[HSE06] AlGeO3 (P-3, no. 147): computed smallest direct gap = 4.61 eV, theoretical density = 4.28 g/cm³, E_hull (compound itself excluded from the hull) = 83 meV atom⁻¹
[HSE06] HfSn2O4 (P42/mbc): computed smallest direct gap = 2.68 eV
[HSE06] Os3GaAlSi3 (P-1, no. 2): computed smallest direct gap = 1.16 eV
[HSE06] HfAl4C4 (R-3m, no. 166): computed smallest direct gap = 1.47 eV
[HSE06+D3] MgH2 (Cmce, no. 64): computed smallest direct gap = 4.59 eV, theoretical density = 1.41 g/cm³, E_hull (compound itself excluded from the hull) = 86 meV atom⁻¹ [experiment: MgH2 (tetragonal, P42/mnm): density = 1.45 g/cm³ (298 K)]
[HSE06] Rb7Th2PSe10 (Cm, no. 8): computed smallest direct gap = 2.58 eV, computed energy gap including spin-orbit interaction = 2.56 eV
[r2SCAN0] cubic perovskite BaSiO3: computed smallest direct gap = 4.70 eV, computed energy gap including spin-orbit interaction = 4.58 eV, theoretical density = 6.65 g/cm³, E_hull (compound itself excluded from the hull) = 541 meV atom⁻¹ [experiment: BaSiO3 (P212121): density = 4.4 g/cm³]
[HSE06] Y2O2(CO3) (Cmcm, no. 63): computed smallest direct gap = 6.03 eV, computed energy gap including spin-orbit interaction = 6.03 eV
[HSE06] AgVO3 (R3c, no. 161): computed smallest direct gap = 2.85 eV
[HSE06] RhIrS3 (Pca21, no. 29): computed smallest direct gap = 1.16 eV
[HSE06] Ga4Al2O9 (P-3c1, no. 165): computed smallest direct gap = 5.73 eV, computed energy gap including spin-orbit interaction = 5.58 eV, theoretical density = 5.72 g/cm³, E_hull (compound itself excluded from the hull) = 27 meV atom⁻¹
[HSE06+D3] Na5CuSb2 (Pmma): computed smallest direct gap = 0.91 eV, computed energy gap including spin-orbit interaction = 0.80 eV, theoretical density = 3.90 g/cm³, E_hull (compound itself excluded from the hull) = 110 meV atom⁻¹
[HSE06] cubic perovskite SrSiO3: computed smallest direct gap = 5.51 eV, computed energy gap including spin-orbit interaction = 4.82 eV
[HSE06] orthopyroxene ZnSiO3: computed smallest direct gap = 5.54 eV
[r2SCANh] Ga3AlGeTe4 (P1, no. 1): computed smallest direct gap = 2.10 eV, computed energy gap including spin-orbit interaction = 1.76 eV, theoretical density = 5.15 g/cm³, E_hull (compound itself excluded from the hull) = 18 meV atom⁻¹
[HSE06] Bi4Si3O12 (I-43d): computed smallest direct gap = 5.40 eV [experiment: optical gap = 4.35 eV (single crystal, transmission cut-off wavelength)]